DFT results

* PbGeSTe (R3m): PET-OMat-S (machine-learned potential) G_H 16.24 GPa, Young's modulus (Voigt–Reuss–Hill average) 41.26 GPa, elastic stiffness constant C11 66.89 GPa, elastic stiffness constant C12 21.59 GPa, elastic stiffness constant C13 20.20 GPa, elastic stiffness constant C33 31.49 GPa
* MnFeNi2 (Pmm2): MEAM (force field) (remark: without LO-TO splitting) highest optical phonon frequency at Γ 273 cm⁻¹
* Sr2ZrPbO6 (P4/mmm), at the lattice parameters of Sr2ZrRuO6: GGA-PBE theoretical minimum vertical band gap 1.965 eV
* Ca2TiSnO6 (P4/mmm): r²SCAN (remark: doubtful: it includes the strain energy of another functional's geometry) formation energy from the elements -2.89 eV atom⁻¹
* In2CTe (R3m), biaxially strained by +2% in the (0001) plane, cell otherwise fixed: GGA-PBE lowest q = 0 optical phonon frequency ν_opt (minus sign if imaginary) 55.45 cm⁻¹
* Na4CuPdF8 (P-1), biaxially strained by -1.6% in the (100) plane: vdW-DF-cx largest atomic spin magnetic moment 0.674 Bohr magnetons
* Hf4Sn2SiGeO16 (P-4m2), uniaxially strained by -0.8% along [110]: r²SCAN average transverse strain 0.318 %
* dhcp aluminum, at p = 1.5 GPa: GGA-PBEsol lowest q = 0 optical phonon frequency ν_opt (minus sign if imaginary) 86.48 cm⁻¹
* ScBa2NbO6 (Amm2), at the lattice parameters of ScPb2NbO6: RPBE reciprocal of the direction-averaged inverse hole effective mass 1.792 mₑ
* germanium monosulfide (GeS), freestanding sheet: HSE06@PBE theoretical minimum vertical band gap 2.643 eV
* Li2AsPS6 (Cm): HSE06@PBE theoretical minimum vertical band gap 2.835 eV
* SnSi3Ge4 (P-43m): MACE-MPA-0 (machine-learned potential) lowest q = 0 optical phonon frequency ν_opt (minus sign if imaginary) 79.55 cm⁻¹
* Pd2PtCo3O6 (C2/m), biaxially strained by +0.75% in the (010) plane: GGA-PBEsol density of states N(E) averaged over approximately E_F ± 0.4 eV 0.311 states/eV per atom, energy difference ΔE with respect to the unstrained lattice 1.701 meV/atom, average in-plane stress (tensile positive) 3.619 GPa
* GeSb2SeTe3, freestanding sheet, both in-plane lattice constants changed by +1%: GGA-PBEsol (remark: without LO-TO splitting) highest optical phonon frequency at Γ 181 cm⁻¹
* lead selenide (PbSe), freestanding sheet: HSE (remark: doubtful) E_vac − E_CBM 4.36 eV
* romarchite (tin monoxide), biaxially strained by +2.4% in the (001) plane, cell otherwise fixed: rev-vdW-DF2 lowest q = 0 optical phonon frequency ν_opt (minus sign if imaginary) 104.5 cm⁻¹
* MgZnO2 (R-3m): GW (G0W0@PBEsol) theoretical band gap 4.56 eV; vs observed: Mg0.5Zn0.5O (alloy): band gap = 4.5 eV (film, metastable solid solution)
* CdZnTe2 (P3m1), biaxially strained by +1.6% in the (0001) plane: GGA-PBEsol reciprocal of the direction-averaged inverse hole effective mass 0.190 mₑ, energy difference ΔE with respect to the unstrained lattice 3.668 meV/atom, average in-plane stress (tensile positive) 1.264 GPa
* AgTe2Se (I4/mmm), uniaxially strained by -1.5% along [001]: GGA-PBEsol lowest q = 0 optical phonon frequency ν_opt (minus sign if imaginary) 31.85 cm⁻¹
* NaLaHf2O6 (Pmm2): GGA-PBE (remark: doubtful: it includes the strain energy of another functional's geometry) formation energy from the elements -3.30 eV atom⁻¹
* Cu (Fm-3m): PW91 average volume per atom 11.8 Å³/atom; vs observed: volume = 11.49 Å³/atom (180 K, diffraction)
* PtSn4 (Ccce): r²SCAN density of states N(E) averaged over approximately E_F ± 0.4 eV 0.324 states/eV per atom
* TaNb5P6 (Cm): PET-MAD-S 1.6 (machine-learned potential) average volume per atom 15.9 Å³/atom
* yttrium orthoaluminate (YAlO3) (Imma), uniaxially strained by -0.75% along [001]: GGA-PBE theoretical band gap 4.45 eV